{"compound": "monoclinic Ag₂PdSn", "space_group": "No. 6", "system": "[100] axis strained uniaxially by +0.8%", "method": "DFT (PBE)", "longest distance from Ag to its first shell of neighbours [Å]": 3.160, "mean transverse strain [%]": -0.271}
{"compound": "trigonal SbAlPAs", "space_group": "No. 156", "method": "DFT (PBEsol)", "energy of formation [eV per atom]": 0.0}
{"compound": "trigonal Cd₂SeTe", "space_group": "No. 156", "method": "AM05", "volume [Å³ per atom]": 31}
{"compound": "tetragonal LuNaSSe", "space_group": "No. 109", "system": "[110] axis strained uniaxially by +0.5%", "method": "PBE+D3", "mean electron mass [electron masses]": 0.36}
{"compound": "tetragonal CoAgAl₂", "space_group": "No. 123", "system": "biaxial ε∥ = -1.2%, (001) plane", "method": "DFT (PBEsol)", "remark": "without LO-TO splitting", "top optical phonon [cm⁻¹]": 345}
{"compound": "alpha-B", "system": "[11̄00] axis strained uniaxially by +1.5%", "method": "r2SCAN meta-GGA", "remark": "without LO-TO splitting", "top optical phonon [cm⁻¹]": 1186}
{"compound": "orthorhombic AlTaO₄", "space_group": "No. 65", "system": "at a pressure of 9 GPa", "method": "r2SCAN meta-GGA", "remark": "without LO-TO splitting", "top optical phonon [cm⁻¹]": 903}
{"compound": "Ge4SSe2Te", "space_group": "Pm", "method": "DFT-LDA", "hole mass (harmonic mean over directions) [m_e]": 0.517}
{"compound": "tetragonal PbSnO₃", "space_group": "No. 99", "method": "PET-OMAD-S (machine-learned potential)", "volume [Å³ per atom]": 14, "observed": "PbSnO3 (Fd-3m): volume 15.39 Å³/atom (diffraction)"}
{"compound": "orthorhombic Fe₃Ga₃N₄Cl₄", "space_group": "No. 44", "method": "DFT (PBEsol)", "longest distance from N to its first shell of neighbours [Å]": 2.025}
{"compound": "trigonal ZrPbS₄", "space_group": "No. 156", "method": "DFT-LDA", "remark": "doubtful: it includes the strain energy of another functional's geometry", "energy of formation [eV per atom]": -0.9}
{"compound": "rutile VO₂", "space_group": "No. 136", "system": "[001] axis strained uniaxially by -1.5%", "method": "PET-OMat-S (machine-learned potential)", "remark": "doubtful: it relaxed to a cell whose proportions differ from the given one's by over 8%", "volume [Å³ per atom]": 10, "observed": "unstrained VO2 (P42/mnm): volume 9.77 Å³/atom (diffraction)"}